Simulation summary

WFe2Cu2S5 (P-1, No. 2) by r2SCAN+rVV10 -> V/N 17.3 Å3/atom
TiAgO2 (R-3m, No. 166) by r2SCAN+U -> V/N 14.8 Å3/atom
SnAuF3 (P3, No. 143) by r2SCAN+rVV10 -> V/N 16.2 Å3/atom
ReW2CrSrNa3O12 (P1, No. 1) by r2SCAN+U -> V/N 11.5 Å3/atom
AlC (C2/m, No. 12) by r2SCAN+rVV10 -> V/N 11.3 Å3/atom
MoNb2O6 (P21/c, No. 14) by DFT-r2SCAN -> V/N 11.5 Å3/atom
Ta2AgYTe6 (P-1, No. 2) by r2SCAN+rVV10 -> V/N 28.3 Å3/atom
ZrMgAs2Se6 (P1, No. 1) by r2SCAN+rVV10 -> V/N 25.6 Å3/atom
Ga2FeGe (Cmc21, No. 36) by DFT-r2SCAN -> V/N 14.7 Å3/atom
SnTl4S3 (Pna21, No. 33) by r2SCAN+rVV10 -> V/N 27.5 Å3/atom [measured: SnTl4S3 (P4/ncc): volume = 27.26 Å³/atom (diffraction)]
RhMnLiO4 (P3121, No. 152) by r2SCAN+U -> V/N 10.3 Å3/atom
AlFeO3 (C2/m, No. 12) by r2SCAN+U -> V/N 10.2 Å3/atom [measured: AlFeO3 (Pna21): volume = 9.82 Å³/atom (30 K, diffraction)]